Calculated properties

crystal  space group  system  measured  method  remark  result
Ga3N2As  P3m1  +1% biaxial strain in the (10-10) plane  -  r2SCAN+rVV10+SOC  -  average DOS within approximately ±0.4 eV of the Fermi level 0.089 states/eV per atom; strain energy Es 2.283 meV per atom; half-trace of the in-plane stress tensor (compression negative) 2.412 GPa
rhombohedral ordered In0.5GaAl0.5O3  R-3  -  -  MACE-MPA-0 (machine-learned potential)  without LO-TO splitting  ω_max(Γ) 659 1/cm
Ge5SSeTe3  Cm  +2% biaxial strain in the (001) plane  -  optB86b-vdW  -  theoretical Eg 0.43 eV
tetragonal ordered Cs1.5K0.5S  P-4m2  -  -  PET-OMAD-S (machine-learned potential)  -  E_form -1.06 eV per atom
orthorhombic Nb2HfC3  Immm  -  -  HSE06  -  cell volume per atom 11.5 A^3/atom
monoclinic OsRuAs4  P2/m  -  -  PET-MAD-S 1.6 (machine-learned potential)  -  E_form -0.36 eV per atom
K4SeTe  R-3m  -  -  mBEEF  -  cell volume per atom 42.1 A^3/atom
Cu3Ga  I4/mmm  -  -  HSE12  without LO-TO splitting  ω_max(Γ) 218 1/cm
Ta2AlB  P63/mmc  -  -  PBEsol  -  c33 289.8 GPa; c44 151.6 GPa; Hill-averaged Poisson ratio 0.219; isotropic aggregate VP 5.573 km/s; aggregate shear-wave velocity VS 3.343 km/s; Debye characteristic temperature from elastic data 447.9 K
KCoS2  R3m  -  -  mBEEF  -  theoretical Eg 1.69 eV
orthorhombic NbSi2  Cmcm  -  NbSi2 (P6222): volume = 14.60 Å³/atom (diffraction)  r2SCAN  -  cell volume per atom 15.0 A^3/atom
triclinic MgGa2Se2STe  P1  -  -  HSE06  -  theoretical Eg 2.73 eV
monoclinic ordered In0.2Ga0.8Sb0.4P0.6  Cm  -  -  PET-MAD-S 1.6+D3(BJ) (machine-learned potential)  -  bulk elastic modulus 64 GPa
orthorhombic ZrTiPbN2  Cmcm  -  -  LDA  -  cell volume per atom 16.8 A^3/atom
rhombohedral Zn6MgS6Se  R3m  -  -  r2SCAN+rVV10  -  hole conductivity effective mass (directional harmonic mean) 0.447 m₀
tetragonal Fr2ZnF4  I4/mmm  -  -  HSE06  doubtful  hole conductivity effective mass (directional harmonic mean) 4.924 m₀
monoclinic Cu3TaSe2STe  Cm  -  -  RS-DDH  -  theoretical Eg 2.31 eV
rhombohedral ordered In0.4Al0.6As0.4Sb0.6  R3m  -4.5% biaxial strain in the (0001) plane  -  SevenNet-0 (machine-learned potential)  -  softest optical mode frequency at q = 0 (negative if unstable) 25.12 1/cm
tetragonal MgCuN  P42/mmc  -  -  MACE-MPA-0 (machine-learned potential)  -  softest optical mode frequency at q = 0 (negative if unstable) 60.26 1/cm
Pd5PtAg2  P2/m  -  -  PET-OMat-S (machine-learned potential)  without LO-TO splitting  ω_max(Γ) 202 1/cm
trigonal ordered InSn0.5Ge0.5Te3  P31m  -  -  TPSS  doubtful: it includes the strain energy of another functional's geometry  E_form -0.19 eV per atom
VMn3Ge2C2  P3m1  -  -  AM05  doubtful: it includes the strain energy of another functional's geometry  E_form -0.24 eV per atom
tetragonal ordered HgSe0.2Te0.8  I-4m2  -  -  PET-OMat-S (machine-learned potential)  -  cell volume per atom 35.7 A^3/atom
TaNi2Al  Fm-3m  -  -  PET-MAD-S 1.6 (machine-learned potential)  -  cell volume per atom 13.0 A^3/atom